DFT results

* ReCrS4 [P2/m]: PBEsol N(E) within ~0.2 eV of E_F 0.373 states/eV per atom
* Ga2TeSe [P3m1]: rev-vdW-DF2 lowest zone-center optical phonon frequency (negative if imaginary) 22.49 1/cm
* GaIn3P4 [P-43m]: PET-MAD-S 1.6 (machine-learned potential) heat of formation -0.4 eV/atom
* SiGe5N8 [Pm], +1.5% isotropic strain within the (001) plane: r²SCAN ΔE vs. the undeformed cell 6.013 meV atom⁻¹, mean biaxial stress (tension positive) 5.518 GPa
* InPS4 [I-4]: LDA volume 23 A^3/atom [lab value: volume 23.87 Å³/atom (diffraction)]
* B2 RuZr [Pm-3m]: vdW-DF-cx (remark: without LO-TO splitting) top zone-centre optical mode 193 1/cm
* AgIrW2 [Pmm2]: LAK computed bandgap energy 0.0 eV
* VSSe [P-6m2], on the lattice of MoSSe: LDA total magnetic moment per atom 0.2 Bohr magnetons per atom
* spinel magnesium gallate, +2% isotropic strain within the (001) plane: PBE ΔE vs. the undeformed cell 4.736 meV atom⁻¹, mean biaxial stress (tension positive) 3.574 GPa
* zinc-blende gallium(III) nitride [F-43m], -1.5% [111] uniaxial strain: GW (G0W0 from PBE) computed bandgap energy 2.6 eV [lab value: unstrained GaN (cubic, F-43m): band gap 3.23 eV (300 K)]
* Al3Te4 [Fd-3m], on the lattice of In3Te4: PBEsol (remark: without LO-TO splitting) top zone-centre optical mode 248 1/cm
* GeS (germanium monosulfide), two-dimensional crystal, +0.5% in-plane biaxial strain: SevenNet-0 (machine-learned potential) (remark: without LO-TO splitting) top zone-centre optical mode 229 1/cm
* BaCuSeF [P4/nmm]: LDA electron effective mass 0.41 mₑ
* Hg4Cd4Te7Se [P3m1], +2.4% isotropic strain within the (10-10) plane: PBEsol unit-cell parameter c 7.656 Å, ρ 6.698 g/cm³, nearest-neighbor distance averaged over all atoms 2.781 Å, shortest Se–neighbor distance in the first coordination shell 2.683 Å, longest Se–X distance (X = first-shell neighbor) 2.716 Å, lattice strain perpendicular to the (10-10) planes -2.467 %
* TiTaPb2O6 [Fm-3m]: PBE D(E_F) 0.281 states/eV per atom
* HfTi2NbN4 [P2/m], at 12 GPa: MACE-MPA-0 (machine-learned potential) volume 10 A^3/atom
* CsNiCl3 [P63/mmc], -1.2% uniaxial strain along [0001]: vdW-DF-cx volume 25 A^3/atom [lab value: unstrained CsNiCl3 (P63/mmc): volume 25.93 Å³/atom (100 K, diffraction)]
* LaAs3O8 [Cm]: MACE-MPA-0 (machine-learned potential) volume 14 A^3/atom
* Ni2Fe3 [C2/m]: PBEsol total magnetic moment per atom 1.8 Bohr magnetons per atom [lab value: Fe0.6Ni0.4 (alloy, Fm-3m): saturation moment per atom 1.82 μB]
* ScAlN2 [P3m1], on the lattice of InAlN2: PBE computed bandgap energy 2.9 eV
* PbBrI, two-dimensional crystal: HSE06@PBE (remark: doubtful) electron affinity χ 3.8 eV
* ReSSe [R3m]: PBE+D3(BJ) stiffness matrix element C13 37.86 GPa, stiffness matrix element C33 62.77 GPa, stiffness matrix element C44 18.06 GPa, isotropic Poisson ratio (VRH) 0.256
* TiZr3O8 [I-42m]: PBEsol unit-cell edge length a 5.025 Å, unit-cell parameter c 10.38 Å, ρ 5.694 g/cm³, nearest-neighbor distance averaged over all atoms 1.980 Å
* Na2FBr [R-3m], on the lattice of Na2FCl: HSE06@PBE computed lowest direct bandgap 4.327 eV
* 2H-silicon carbide [P63mc], pressurized to 5 GPa: PBEsol lowest zone-center optical phonon frequency (negative if imaginary) 252.4 1/cm, relative permittivity ε_r (electronic contribution, averaged over directions) 7.073 [lab value: SiC (2H, P63mc) at ambient pressure: electronic permittivity 6.84 (along c)]
* Hg2Sr3 [P4/mbm]: PET-OMAD-S (machine-learned potential) heat of formation -0.5 eV/atom
* NbTa2K3O9 [P-3m1]: PBE electron effective mass 0.41 mₑ
* SiGe [P63/mmc]: SCAN mean carrier speed at the Fermi energy 12.08 10⁵ m/s
* AlMgB2C2 [Pmm2]: revTPSS N(E) within ~0.2 eV of E_F 0.185 states/eV per atom
* Co8NbTa2Ti [R3m], -0.8% [0001] uniaxial strain: PBEsol strain averaged over the two transverse directions 0.203 %
* CdYCsSe3 [Cmcm], -1% isotropic strain within the (010) plane: PBE ΔE vs. the undeformed cell 1.537 meV atom⁻¹, mean biaxial stress (tension positive) -0.684 GPa
* Ir5FeZr2B2 [P4/mbm]: PBE unit-cell edge length a 9.180 Å, unit-cell parameter c 3.285 Å